Calculated properties

r2SCAN gives CePrF6 (P321) (remark: 4f moments left out; the magnetic order is undecided) a largest atomic magnetic moment of 0.95 Bohr magnetons, a saturation magnetisation μ_0M_s of 0.11 T and an energetic preference for ferromagnetism over the lowest-lying alternative ordering of 0.0 meV per magnetic atom.
r2SCAN predicts that WFe₆Ga₂ (P3̄1m) has a largest atomic magnetic moment of 2.52 Bohr magnetons, a saturation magnetisation μ_0M_s of 1.42 T, an abs(P(E_F)) of 3 % and an energetic preference for ferromagnetism over the lowest-lying alternative ordering of 60 meV per magnetic atom.
r²SCAN+U predicts that MnSb2O4 (Pbcn) has a largest atomic magnetic moment of 4.11 Bohr magnetons, a saturation magnetisation μ_0M_s of 0.00 T and an energetic preference for ferromagnetism over the lowest-lying alternative ordering of -40.7 meV per magnetic atom. Experimentally, MnSb2O4 (P42/mbc) has an ordered moment of 4.32 μB (for Mn, 5 K, neutron powder diffraction).
r²SCAN+rVV10 gives KTi₃SnSb₂ (P3̄m1) (remark: the magnetic order is undecided) a largest atomic magnetic moment of 0.78 Bohr magnetons, a saturation magnetisation μ_0M_s of 0.19 T, an abs(P(E_F)) of 22 % and an energetic preference for ferromagnetism over the lowest-lying alternative ordering of 0.0 meV per magnetic atom.